formula; space group; system; functional; remark; result; measured
InGaN2; P3m1; with the lattice vectors of InScN2; PBE0; -; calculated minimum direct band gap 1.675 eV; In0.5Ga0.5N (alloy, wurtzite, P63mc): band gap 1.75 eV (film, 295 K, optical absorption)
ZnSiN2; R3m; at 3 GPa; PBE+D3(BJ); -; relative change in volume ΔV/V0 -1.586 %; -
ScCu2GaO4; C2/m; -; GGA-PBEsol; -; ΔHf -1.89 eV per atom; -
Na2ZnBr4; Pnma; -1.6% (001) biaxial strain; GGA-PBEsol; -; "hole eff. mass (directional harmonic avg.) 1.112 m₀; strain energy per atom 1.347 meV atom⁻¹; average in-plane stress (tensile positive) -0.360 GPa"; -
Pd2NiPtGe4; Pm; -2.4% (001) biaxial strain; GGA-PBEsol; -; mean atomic volume 15.0 Å^3/atom; -
B2 FeCo; -; -; GGA-PBEsol; -; "average DOS within approximately ±0.2 eV of the Fermi level 0.728 states/eV per atom; mean carrier speed at the Fermi energy 3.815 10⁵ m/s; spin polarization near the Fermi level -56.50 %; maximum atom-resolved spin moment 2.764 Bohr magnetons"; ordered moment 2.9 μB (for Fe)
MgZn4O5; P6_3mc; -; r²SCAN; -; "calculated density 5.122 g/cm^3; average nearest-neighbor distance 1.972 angstrom; unit cell dimension a 3.250 angstrom; c lattice constant 25.94 angstrom"; -
Cr3Se4; -; sheet, +2% uniaxial strain along a shortest lattice vector; HSE; doubtful: the cells may be in different spin or electronic states, so their differences needn't come from the stated change; calculated electronic band gap 0.00 eV; -
ScAlN2; P3m1; at a pressure of 5 GPa; PET-MAD-S 1.6+D3(BJ) (machine-learned potential); -; mean atomic volume 11.9 Å^3/atom; -
In3Ga3PSb5; Cm; -; DFT-LDA; -; calculated electronic band gap 0.00 eV; -
WO2; P2_1/c; -; GGA-PBE; -; average DOS within approximately ±0.4 eV of the Fermi level 0.231 states/eV per atom; -
Mg2SnSe6Te; -; 2D sheet; r2SCAN+D3(BJ); -; calculated electronic band gap 1.16 eV; -
Cd2Mg6S5Se3; P3m1; +3% biaxial strain in the (0001) plane; mBJ; -; conduction-band effective mass 0.36 m₀; -
Rb2Cs2PBr; R-3m; -; DFT-LDA; without LO-TO splitting; maximum zone-center phonon frequency (no LO-TO splitting) 192 cm^-1; -
Li2RhGaO4; P-3m1; -; AM05; -; ΔHf -1.42 eV per atom; -
Ag2InGaTe4; Ama2; +1% biaxial strain in the (001) plane; GGA-PBE; -; calculated electronic band gap 0.00 eV; AgGa0.5In0.5Te2 (alloy, I-42d): band gap 1.12 eV (film, 295 K, optical absorption edge)
GeSi2C2Sn; P3m1; -; SCAN; -; average DOS within approximately ±0.4 eV of the Fermi level 0.095 states/eV per atom; -
YSc2N3; C2/m; ordered C2/m structure with 50% unlike-atom pairs; HSE; -; calculated electronic band gap 0.98 eV; -
Hg4SSe2Te; Pm; with the lattice vectors of Cd4SSe2Te; GGA-PBE; -; "average nearest-neighbor distance 2.646 angstrom; average distance from the Hg site to its 4 nearest neighbors 2.706 angstrom"; -
SnSe; -; 2D sheet, biaxial in-plane strain ε = +0.75%; WC; -; valence band maximum below the vacuum level 4.42 eV; -
TlMnSnF7; Cmcm; -; PBE+U; -; "unit cell dimension a 6.707 angstrom; cell length b 11.16 angstrom; c lattice constant 8.349 angstrom"; -
ZrSi; Fm-3m; with the lattice vectors of ZrAs; PW91; -; bulk modulus 98 GPa; -
Mg4HfZrO8; C2/m; -; r²SCAN; doubtful; hole eff. mass (directional harmonic avg.) 1.825 m₀; -
AgCrS2; R3m; -1% (0001) biaxial strain; PET-OMat-S (machine-learned potential); -; "strain energy per atom 1.280 meV atom⁻¹; average in-plane stress (tensile positive) -1.125 GPa"; -